{"formula": "CdHgBe₃Se₅", "sg": "Imm2", "case": "uniaxial strain ε = -1.2% along [100]", "xc": "DFT (PBE)", "electron effective mass [m_e]": 0.14}
{"formula": "Mn₃Se₂", "sg": "P4mm", "xc": "WC", "density of states within about 0.2 eV of the Fermi level [states/eV per atom]": 0.917, "spin polarisation near the Fermi level [%]": -19.87, "largest spin moment on one atom [μB]": 3.170}
{"formula": "CrAlBr₆", "case": "isolated sheet, at the lattice parameters of CrFeBr₆", "xc": "DFT (LDA)", "largest spin moment on one atom [μB]": 3.180}
{"formula": "copper dioxide", "sg": "Fd-3m", "xc": "DFT (LDA)", "calculated band gap [eV]": 0.00}
{"formula": "RuFeBr₆", "case": "isolated sheet", "xc": "DFT (PBEsol)", "remark": "doubtful", "magnetic moment [μB/atom]": 0.47}
{"formula": "GeCSi₆", "sg": "Cm", "case": "biaxial ε∥ = -3.6%, (100) plane", "xc": "DFT (r2SCAN)", "longest distance from Si to its first shell of neighbours [Å]": 2.391, "strain normal to the (100) plane [%]": 1.938}
{"formula": "Sn2OF2", "sg": "C2/m", "case": "-1.5% uniaxial strain along [001]", "xc": "DFT (LDA)", "volume [Å³/atom]": 17.1, "expt.": "unstrained Sn2OF2 (C2/m): volume 18.87 Å³/atom (diffraction)"}
{"formula": "ordered Ga₀.₅In₀.₅N", "sg": "P3m1", "xc": "GW (G₀W₀@PBE)", "calculated band gap [eV]": 0.95, "expt.": "Ga0.5In0.5N (alloy, wurtzite, P63mc): band gap 1.75 eV (film, 295 K, optical absorption)"}